GeN8Si4Sn in No. 6, +1% biaxial strain in (001), no Poisson relaxation | GFN1-xTB (tight binding) | ΔE vs. the undeformed cell 2.506 meV/atom | half-trace of the in-plane stress tensor (compression negative) 3.369 GPa
GeSc2Te4 in No. 67 | DFT (r2SCAN) (remark: doubtful: the gap is so narrow that the bands may be inverted) | effective mass of electrons 0.44 m0
magnesium zirconium tin oxide Mg4ZrSnO8 in No. 10 | LAK (remark: doubtful) | hole effective mass (harmonic mean over directions) 2.265 m0
Pb3Zn2SeTe4 in C2/m, +0.8% uniaxial strain along [100] | DFT (r2SCAN) | longest Zn–neighbour distance in the first coordination sphere 2.712 angstrom | mean transverse normal strain -0.191 %
yttrium thallium zinc phosphide Y3TlZnP4 in No. 215, biaxially strained by +0.8% in the (001) plane | DFT (PBE) (remark: without LO-TO splitting) | highest optical phonon frequency at Γ 296 cm-1
Ge7C in R3 | DFT (r2SCAN) | density of states within about 0.2 eV of the Fermi energy 0.168 states/eV per atom
GeO4Zr in No. 166, lattice fixed to that of HfZrO4 | DFT (PBE) | hole effective mass (harmonic mean over directions) 1.000 m0
ordered In1.5Ga0.5O3 in No. 146, biaxially strained by -2.4% in the (0001) plane | SCAN (remark: doubtful) | hole effective mass (harmonic mean over directions) 2.402 m0
vanadium manganese cobalt arsenide V2MnCoAs2 in No. 160, -4.5% biaxial strain in (11-20), no Poisson relaxation | DFT (PBE) | mean nearest-neighbour distance 2.267 angstrom | minimum first-shell distance around Mn 2.206 angstrom | longest Mn–neighbour distance in the first coordination sphere 2.376 angstrom
As4CMoW4 in No. 156, biaxially strained by -0.75% in the (11-20) plane | DFT (PBEsol) | density of states within about 0.2 eV of the Fermi energy 0.458 states/eV per atom | ΔE vs. the undeformed cell 2.418 meV/atom | half-trace of the in-plane stress tensor (compression negative) -3.507 GPa
ordered Sn0.25Si0.75 in No. 115, lattice fixed to that of GeSi3 | MACE-MPA-0 (machine-learned potential) | bulk modulus 127 GPa
3C-silicon carbide, +3% uniaxial deformation along [110], cell otherwise fixed | DFT (PBEsol) | calculated E_g (direct) 4.130 eV; vs experiment: unstrained SiC (3C, F-43m): smallest direct gap 6.0 eV (298 K)
cubic rubidium germanium bromide | DFT (LDA) | bulk modulus 29 GPa
CoNiSi4 in P4/mmm, at 3 GPa | DFT (r2SCAN) | calculated E_g 0.00 eV
zinc titanium bromide ZnTiBr6 in No. 148, lattice fixed to that of ZnTiCl6 | DFT (LDA) | calculated E_g 0.75 eV
ordered W0.5Mo0.5Te2, 2D sheet, under an in-plane biaxial strain of +2% | DFT (PBEsol) | ΔE vs. the undeformed cell 8.795 meV/atom | avg. in-plane σ_2D (tension > 0) 2.057 N/m
SrSn2As2 in R-3m, -1.6% biaxial strain in the (0001) plane | DFT (PBEsol) | lowest optical phonon frequency at Γ (imaginary shown as negative) 64.68 cm-1
tungsten chromium oxide WCrO4 in No. 71, +4.5% shear, axes [001] and [010] | DFT (PBE) | mean nearest-neighbour distance 1.958 angstrom | minimum first-shell distance around O 1.929 angstrom | longest O–neighbour distance in the first coordination sphere 2.027 angstrom
I-gold(I) bromide | PBE+D3(BJ) (remark: doubtful) | effective mass of electrons 0.30 m0
ordered Si0.5Ge0.25Sn0.25 in No. 160, uniaxial strain ε = -1% along [11-20] | DFT (PBE) | mean transverse normal strain 0.221 %
tungsten vanadium chromium nitride WV2CrN4 in No. 164 | SevenNet-0 (machine-learned potential) | atomic volume 9.1 Å^3/atom
rhombohedral lead zirconate in No. 160 | DFT (PBEsol) | atomic volume 14.5 Å^3/atom; vs experiment: PbZrO3 (Pbam): volume 14.25 Å³/atom (300 K, diffraction)
sodium lanthanum titanate in No. 123 | DFT (PBE) | elastic modulus C33 310.0 GPa | elastic modulus C44 81.02 GPa | VRH Poisson's ratio 0.278 | v_L (polycrystal) 7.813 km s⁻¹ | isotropic aggregate V_S 4.331 km s⁻¹ | Debye temperature from elastic constants 628.8 K
Sn2FeNbO6 in P4/mmm | DFT (PBEsol) (remark: doubtful) | ρ 6.588 g/cm3